DFT results

At the r2SCAN meta-GGA level, cubic AlCuPtZr in F4̄3m shows a density of 9.841 g cm⁻³, an average nearest-neighbor distance ⟨dNN⟩ of 2.743 Å, a lattice parameter along the a axis of 6.336 Å and a mean distance between the platinum site and the 8 closest atoms of 2.743 Å.
At the r2SCAN meta-GGA level, Mg6ZnGa in I4/mmm shows a density of 2.873 g cm⁻³, an average nearest-neighbor distance ⟨dNN⟩ of 2.935 Å, a lattice parameter along the a axis of 4.397 Å, a unit-cell parameter c of 16.79 Å and a mean distance between the zinc site and the 8 closest atoms of 2.877 Å.
According to r2SCAN meta-GGA, tetragonal Mo₃NbTi₄N₄ in I4mm has a density of 7.196 g cm⁻³, an average nearest-neighbor distance ⟨dNN⟩ of 2.042 Å, a lattice parameter along the a axis of 4.376 Å, a unit-cell parameter c of 15.14 Å, a mean nearest-neighbour distance of Mo of 2.079 Å and a mean nearest-neighbour distance of Nb of 2.098 Å.
At the r2SCAN meta-GGA level, beta-gallium nitride (biaxially strained by +1% in the (110) plane) shows a density of 5.989 g cm⁻³, an average nearest-neighbor distance ⟨dNN⟩ of 1.957 Å, a shortest Ga nearest-neighbour distance of 1.957 Å, a maximum first-shell Ga–neighbour separation r_max of 1.965 Å and an out-of-plane strain normal to (110) of -0.519 %. Experiment gives unstrained GaN (zincblende, F-43m) a density of 6.095 g/cm³.
According to DFT (PBEsol), orthorhombic BiCaN in Pmmn has a density of 6.894 g cm⁻³, an average nearest-neighbor distance ⟨dNN⟩ of 2.248 Å, a lattice parameter along the a axis of 4.706 Å, a cell parameter along the b axis of 4.771 Å, a unit-cell parameter c of 5.644 Å and an average distance from the Bi site to the atoms in its nearest-neighbour shell of 2.166 Å.
According to r2SCAN meta-GGA, orthorhombic PtRu₂ in Immm has a density of 15.60 g cm⁻³, an average nearest-neighbor distance ⟨dNN⟩ of 2.641 Å, a lattice parameter along the a axis of 2.708 Å, a cell parameter along the b axis of 3.796 Å, a unit-cell parameter c of 8.231 Å and a mean distance between the ruthenium site and the 12 closest atoms of 2.706 Å.
According to r2SCAN meta-GGA, tetragonal Ti₂W₂Ta in I4/mmm has a density of 12.85 g cm⁻³, an average nearest-neighbor distance ⟨dNN⟩ of 2.723 Å, a lattice parameter along the a axis of 3.224 Å, a unit-cell parameter c of 16.02 Å and a mean distance between the titanium site and the 8 closest atoms of 2.818 Å.
According to r2SCAN meta-GGA, IrCuAl2 in P-6m2 has a density of 9.292 g cm⁻³, an average nearest-neighbor distance ⟨dNN⟩ of 2.580 Å, a lattice parameter along the a axis of 2.828 Å, a unit-cell parameter c of 7.991 Å and a mean distance between the iridium site and the 12 closest atoms of 2.704 Å.
According to HSE06 hybrid DFT, rhombohedral CsN₃ (cesium azide) in R3̄m has a density of 2.578 g cm⁻³, an average nearest-neighbor distance ⟨dNN⟩ of 1.688 Å, a lattice parameter along the a axis of 4.793 Å, a unit-cell parameter c of 16.99 Å and a mean distance between the cesium site and the 6 closest atoms of 3.225 Å. In the lab, CsN3 (I4/mcm) shows a density of 3.5 g/cm³ (approximate).
According to r2SCAN meta-GGA, BaCaPtGa in R3m has a density of 5.485 g cm⁻³, an average nearest-neighbor distance ⟨dNN⟩ of 2.891 Å, a lattice parameter along the a axis of 4.447 Å, a unit-cell parameter c of 23.45 Å and a mean distance between the platinum site and the 3 closest atoms of 2.568 Å.
According to r2SCAN meta-GGA, Zn4OTe3 in P-43m (-1.5% biaxial strain in the (001) plane) has a density of 5.918 g cm⁻³, an average nearest-neighbor distance ⟨dNN⟩ of 2.279 Å, a shortest O nearest-neighbour distance of 2.069 Å, a maximum first-shell O–neighbour separation r_max of 2.069 Å and an out-of-plane strain normal to (001) of 1.815 %.
According to r2SCAN+D3(BJ), WZrMo2S8 in P-6m2 has a density of 5.292 g cm⁻³, an average nearest-neighbor distance ⟨dNN⟩ of 2.443 Å, a lattice parameter along the a axis of 3.261 Å, a unit-cell parameter c of 24.66 Å and a mean distance between the zirconium site and the 6 closest atoms of 2.503 Å.
At the r2SCAN meta-GGA level, SrMgAuGa in R3m shows a density of 6.135 g cm⁻³, an average nearest-neighbor distance ⟨dNN⟩ of 2.826 Å, a lattice parameter along the a axis of 4.521 Å, a unit-cell parameter c of 17.37 Å and a mean distance between the gold site and the 6 closest atoms of 2.692 Å.
According to HSE06 hybrid DFT, MgCd3S4 in P-43m (-2.4% biaxial strain in the (001) plane) has a density of 4.175 g cm⁻³, an average nearest-neighbor distance ⟨dNN⟩ of 2.480 Å, a shortest Mg nearest-neighbour distance of 2.447 Å, a maximum first-shell Mg–neighbour separation r_max of 2.447 Å and an out-of-plane strain normal to (001) of 3.291 %.
According to r2SCAN meta-GGA, orthorhombic AuRbH₂I₄ in I222 has a density of 4.772 g cm⁻³, an average nearest-neighbor distance ⟨dNN⟩ of 2.268 Å, a lattice parameter along the a axis of 6.619 Å, a cell parameter along the b axis of 8.858 Å, a unit-cell parameter c of 9.402 Å and a mean distance between the gold site and the 4 closest atoms of 2.821 Å.
According to r2SCAN meta-GGA, trigonal C₇Ge₄Si in P3m1 has a density of 4.934 g cm⁻³, an average nearest-neighbor distance ⟨dNN⟩ of 1.811 Å, a lattice parameter along the a axis of 2.970 Å, a unit-cell parameter c of 17.75 Å and a mean distance between the carbon site and the 4 closest atoms of 1.826 Å.
According to DFT (PBEsol), tetragonal Cd₂BaGe₂ in I4/mmm has a density of 6.941 g cm⁻³, an average nearest-neighbor distance ⟨dNN⟩ of 2.838 Å, a lattice parameter along the a axis of 4.647 Å, a unit-cell parameter c of 11.24 Å and a mean distance between the cadmium site and the 4 closest atoms of 2.786 Å. Measurements on it find a = 4.678, c = 11.44 Å (298 K, diffraction).
At the r2SCAN meta-GGA level, tetragonal BiLi₃S₄ in I4̄2m shows a density of 3.311 g cm⁻³, a lattice parameter along the a axis of 5.694 Å and a unit-cell parameter c of 11.08 Å.
According to r2SCAN meta-GGA, orthorhombic V₂TiSi₆ in C222 has a density of 4.531 g cm⁻³, an average nearest-neighbor distance ⟨dNN⟩ of 2.489 Å, a lattice parameter along the a axis of 4.603 Å, a cell parameter along the b axis of 7.936 Å, a unit-cell parameter c of 6.387 Å and a mean distance between the vanadium site and the 10 closest atoms of 2.593 Å.
According to r2SCAN meta-GGA, rock-salt scandium monosulfide in Fm3̄m (-2.25% uniaxial strain parallel to [001]) has a density of 3.687 g cm⁻³, an average nearest-neighbor distance ⟨dNN⟩ of 2.546 Å, a shortest Sc nearest-neighbour distance of 2.546 Å, a maximum first-shell Sc–neighbour separation r_max of 2.610 Å and a mean strain normal to the load axis of 0.225 %. Experiment gives unstrained ScS (NaCl type, Fm-3m) a density of 3.66 g/cm³ (298 K).
According to r2SCAN meta-GGA, In5NAs4 in Imm2 has a density of 5.812 g cm⁻³, an average nearest-neighbor distance ⟨dNN⟩ of 2.458 Å, a lattice parameter along the a axis of 4.153 Å, a cell parameter along the b axis of 20.99 Å, a unit-cell parameter c of 5.820 Å and an average distance from the In site to the atoms in its nearest-neighbour shell of 2.498 Å.
According to r2SCAN meta-GGA, tetragonal ordered HgSn₀.₅Ge₀.₅P₂ in I4̄ has a density of 6.222 g cm⁻³, an average nearest-neighbor distance ⟨dNN⟩ of 2.422 Å, a lattice parameter along the a axis of 5.820 Å, a unit-cell parameter c of 11.29 Å and a mean distance between the mercury site and the 4 closest atoms of 2.561 Å.
According to HSE06+D3, tetragonal KH₄WNS₄ in I4̄ has a density of 2.764 g cm⁻³, an average nearest-neighbor distance ⟨dNN⟩ of 1.759 Å, a lattice parameter along the a axis of 7.491 Å, a unit-cell parameter c of 7.907 Å and a mean distance between the potassium site and the 4 closest atoms of 3.263 Å.
According to r2SCAN meta-GGA, rhombohedral ordered PbZnS₁.₅Te₀.₅ in R3m has a density of 5.718 g cm⁻³, an average nearest-neighbor distance ⟨dNN⟩ of 2.575 Å, a lattice parameter along the a axis of 3.986 Å, a unit-cell parameter c of 48.70 Å and a mean distance between the lead site and the 4 closest atoms of 2.993 Å.